First-principles data

Mn$_2$Zn$_5$, (001)-oriented slab, ~10 Å thick ({11-23} of the parent hexagonal lattice) by DFT-PBEsol (remark: not the ground state) => a-axis length 4.630 Å, cell length b 11.72 Å, nearest-neighbor distance averaged over all atoms 2.548 Å, distance between the outermost atomic planes 9.291 Å
ordered Cd$_{0.25}$Hg$_{0.75}$S$_{0.5}$Te$_{0.5}$(11-20) slab in R3m, 10.9 Å thin film by HISS => computed band gap 1.5 eV
Pd$_{14}$ZnAl in P4/mmm by r2SCAN-L => DOS near E$_F$ (about ±0.4 eV) 1.099 states/eV per atom
MgHfBi in P4/nmm, (100) surface, 10.8 Å film by DFT-PBEsol => work function 4.0 eV
Rb2NaIrBr6 in P-3m1, (10-10) surface, 12.7 Å film by hybrid DFT (HSE06) => nearest-neighbor distance averaged over all atoms 2.741 Å, extent of the slab's atomic coordinates along the surface normal 10.65 Å, smallest interatomic separation 2.503 Å
Hf$_2$TaS$_3$Te$_3$, P atom occupying a Te lattice site (site 2 of 3) in a sheet, 1 in every 9 substituted by r2SCAN-L => DOS near E$_F$ (about ±0.4 eV) 0.342 states/eV per atom
PdSiS$_3$ in C2/m, Fe atom occupying a Pd lattice site, 1 in every 6 substituted by PBEsol+SOC => M$_{tot}$ per cell 3.986 μB, max. atomic spin moment m$_s$ 3.278 μB, largest orbital moment magnitude on any atom 0.057 μB
V$_2$Ru$_3$Fe$_3$ in R3m, W atom occupying a vanadium lattice site (14-fold site), 1 in every 8 substituted by DFT (r2SCAN) (remark: doubtful) => DOS near E$_F$ (about ±0.4 eV) 0.542 states/eV per atom, electron spin polarization in an energy window around E$_F$ -20.82 %, M$_{tot}$ per cell 37.88 μB, max. atomic spin moment m$_s$ 3.185 μB
InAl$_2$BAs$_4$(11-20) slab in R3m, 9.8 Å thin film by hybrid DFT (HSE06) => computed band gap 1.1 eV
Cd2SnO4 in C2/m, (100) surface, 10.0 Å film by DFT (LDA) => surface energy σ 0.8 J m⁻²
CoNiCu$_2$(11-20) slab in P3m1, 3.7 Å thin film by hybrid DFT (HSE06) => DOS near E$_F$ (about ±0.2 eV) 0.197 states/eV per atom, electron spin polarization in an energy window around E$_F$ -6.34 %, max. atomic spin moment m$_s$ 2.152 μB
GeI$_2$ in P6$_3$mc by MS0 => computed direct gap E$_g$,dir 2.246 eV; vs lab value: GeI2 (P-3m1): band gap = 2.59 eV (optical measurement)
ordered Mg$_{0.25}$Cd$_{0.5}$Zn$_{0.25}$Se(11-20) slab in P3m1, 8.4 Å thin film by HISS => E$_{vac}$ − E$_{VBM}$ 6.9 eV
Ti$_4$Nb$_3$N$_7$ in C2/m, neutral N vacancy defect (site 2 of 4), 42-atom simulation cell by DFT (r2SCAN) => DOS near E$_F$ (about ±0.4 eV) 0.391 states/eV per atom
Nb5W3 in P4/mmm, (110) surface, 9.1 Å film by r2SCAN+SOC => surface energy σ 2.7 J m⁻²
ordered Cd$_{0.2}$Hg$_{0.6}$Zn$_{0.2}$Se in Imm2 by SG4 (remark: doubtful: it includes the strain energy of another functional's geometry) => E$_{form}$ -0.3 eV per atom
VWMoMn in F-43m, neutral antisite vanadium on the Mn sublattice, 32-atom simulation cell by r2SCAN+rVV10 (remark: doubtful: the moment doesn't fit the electron count, so bands are partly filled on this k-mesh) => computed E$_{gap}$ (HOMO-LUMO) 0.000 eV
Sc$_4$Ni$_5$Zn in P4/mmm by DFT (r2SCAN) => E$_{form}$ -0.4 eV per atom
CrPd$_9$Ag$_2$ in P4/mmm, Ti atom occupying a Cr lattice site, 1 in every 4 substituted by BEEF-vdW (remark: not the ground state) => DOS near E$_F$ (about ±0.4 eV) 1.032 states/eV per atom, electron spin polarization in an energy window around E$_F$ 18.72 %, max. atomic spin moment m$_s$ 2.953 μB
CdI$_2$, neutral I vacancy defect in a sheet, 36-atom simulation cell by DFT (LDA) (remark: doubtful) => work function 4.1 eV
HfSTe in Pm, two-dimensional crystal, 1 ML by MVS (remark: doubtful: the cells may differ in a second way, such as a distortion that only some of them made, so their differences needn't come from the stated change) => conduction band minimum below the vacuum level 4.9 eV
Ca3Mg4La in P4/mmm, (110) surface, 13.8 Å film by DFT-PBEsol => surface energy σ 0.7 J m⁻²
NaSnF$_2$Br(010) slab in P2$_1$/m, 8.1 Å thin film by DFT (LDA) => computed direct gap E$_g$,dir 3.272 eV
Ca$_2$HfO$_4$(100) slab in Pbam, 11.4 Å thin film by hybrid DFT (HSE06) => nearest-neighbor distance averaged over all atoms 2.131 Å, extent of the slab's atomic coordinates along the surface normal 10.76 Å, smallest interatomic separation 1.950 Å